First-principles data

1. vanadium oxide (VO₂) in I4/m, #87: r2SCAN+U net spin moment 0.00 Bohr magnetons per atom
2. Cs6Cr7Te10 in Amm2: r²SCAN largest local moment 3.68 μ_B, μ_0M_s 0.05 T, energy of the lowest non-ferromagnetic order relative to the ferromagnetic state -36 meV per magnetic atom
3. bismuth telluride (Bi₄Te) in Cm, #8, NSP calculation: r2SCAN+rVV10 mean atomic volume 35.0 Å³/atom
4. Cu2Ta4O11 in C2/c, (20-1) surface: r2SCAN+U γ_surf 1.26 J m⁻²
5. Ba₂Os₃IrB₃C in Pmm2, #25: r²SCAN net spin moment 0.00 Bohr magnetons per atom
6. NaInSb₃As in Pnma, #62, temperature: 300, bands: hse06, carriers: electrons, doping: 19: strained cells' stresses (r2SCAN) longitudinal elastic modulus (AMSET input) 44 GPa
7. Si₁₆C₁₅N in I4̄3m, #217: r²SCAN net spin moment 0.00 Bohr magnetons per atom
8. LiCo4AlO8 in F-43m, temperature: 300: r2SCAN+U largest eigenvalue of κ_lat (r2SCAN+U, phonon BTE, T = 300 K) 76.32 W/m-K, orientation-averaged κph at room temperature with all elements monoisotopic (Boltzmann transport, r2SCAN with a Hubbard U correction) 77.07 W/m-K, r2SCAN+U BTE 4ph share of heat-carrying phonon scattering at room temperature 1.4 %, r2SCAN+U BTE phonon MFP at 50% thermal conductivity accumulation at room temperature 278.6 nm, lattice thermal conductivity along the a axis at room temperature from the Boltzmann transport equation with r2SCAN+U 76.32 W/m-K, lattice thermal conductivity along the b axis at room temperature (BTE, r2SCAN+U) 76.32 W/m-K
9. Zn4SiO6 in P21: r²SCAN electronic part of the relative permittivity (εel) 3.36, lowest optical phonon frequency at Γ 81 cm⁻¹, ω_max(Γ) with LO–TO splitting 1006 cm⁻¹, average polar-mode frequency ⟨ω⟩ 285 cm⁻¹
10. Hf-Zn-Al compound HfZnAl₂ in P4/mmm, #123, (100) face: r²SCAN γ_surf 1.82 J m⁻²
11. spinel MgCo₂O₄, temperature: 300: GGA-PBEsol phonon contribution to the thermal conductivity along c at room temperature (Peierls–Boltzmann equation, GGA-PBEsol) 50.95 W/m-K
12. Mn3Fe2Ge3 in P63/mcm, double counting: fixed, kelvin: 600, wavelength: 532: r2SCAN+DMFT at 600 K with a fixed double counting, paramagnetic, from the conductivity under 0.5 eV ħω_p (DMFT, σ(ω) integrated from 0 to 0.5 eV) 3.45 eV
13. PrSb3S6 in P21/m, (001) surface: r2SCAN+rVV10 (remark: 4f levels left out) VBM depth below vacuum 6.13 eV
14. Fe₆Si₆H in P2₁, #4: r²SCAN bulk modulus B 220 GPa
15. aluminum niobium oxide (AlNbO₃) in P6̄m2, #187: r²SCAN elastic shear modulus 139 GPa, Young's modulus E 352 GPa
16. Ti₄SiC₃ MAX phase: r²SCAN net spin moment 0.00 Bohr magnetons per atom
17. wurtzite ZnO in P6₃mc, #186: r2SCAN, an upper bound ferroelectric double-well depth 59.1 meV/atom, polarization switching barrier 59.1 meV/atom
18. monazite NdVO₄: r²SCAN mean atomic volume 13.4 Å³/atom [expt.: NdVO4 (I41/amd): volume = 14.39 Å³/atom (diffraction)]
19. barium selenide (BaSe₂) in C2/c, #15: r2SCAN+rVV10 computed bandgap energy 1.01 eV
20. tantalum tungsten boride (Ta₅W₄B₂) in Cmmm, #65, (111) face: r²SCAN vacuum work function 4.78 eV
21. Sr₂OCl₂ in Ibam, #72: G0W0@r2SCAN (with r2SCAN's spin-orbit coupling added) computed minimum direct band gap (G0W0+SOC) 5.86 eV, computed G0W0+SOC direct–fundamental gap difference 0.03 eV
22. lithium vanadium molybdenum selenide (LiVMo₂Se₆) in P6₃/mcm, #193: r²SCAN ΔEf -0.87 eV/atom
23. magnesium hafnium nitride (MgHf₂N₃) in Cmmm, #65: r²SCAN reflectivity difference ΔR between polarisations at λ = 555 nm 32 points
24. silver uranium sulfide (AgUS₃) in C2/m, #12: HSE computed bandgap energy 1.27 eV
25. Sr-Pt-Al compound SrPt₂Al in R3̄m, #166: GGA-PBEsol elastic shear modulus 33 GPa, Young's modulus E 86 GPa
26. neodymium tungsten oxide (Nd₆WO₁₂) in R3̄, #148: r²SCAN mean atomic volume 15.2 Å³/atom
27. Sr-In compound SrIn in Fdd2, #43: r²SCAN density 4.88 g/cm^3, formation energy with respect to competing phases -29 meV/atom, cohesive energy 2.66 eV/atom, electronic density of states at the Fermi level N(EF) 0.16 per eV per atom
28. beryllium telluride (BeTe) in P4₂/mnm, #136: r²SCAN κL along the highest-κ direction at room temperature (r2SCAN, BTE) 37.19 W/m-K
29. GeS in R3m, #160: HSE computed bandgap energy 0.57 eV [expt.: GeS (phase not stated): band gap = 1.65 eV (direct)]
30. wurtzite AlSb(101̄3) slab in P6₃mc, #186: r²SCAN γ_surf 0.69 J m⁻²
31. silver manganese oxide (Ag₄Mn₃O₈) in P4₁32, #213: r²SCAN mean atomic volume 12.2 Å³/atom
32. titanium tungsten oxide (Ti₃W₂O₁₂) in Pbcn, #60, (100) face: r²SCAN γ_surf 0.67 J m⁻²